crystal  space group  observed  functional  cell parameter a [Å]  unit cell dimension c [Å]
LiBa4Ga5Se12  P-42_1c  a = 13.591, c = 6.515 Å (93 K, diffraction)  DFT-r2SCAN  13.717  6.561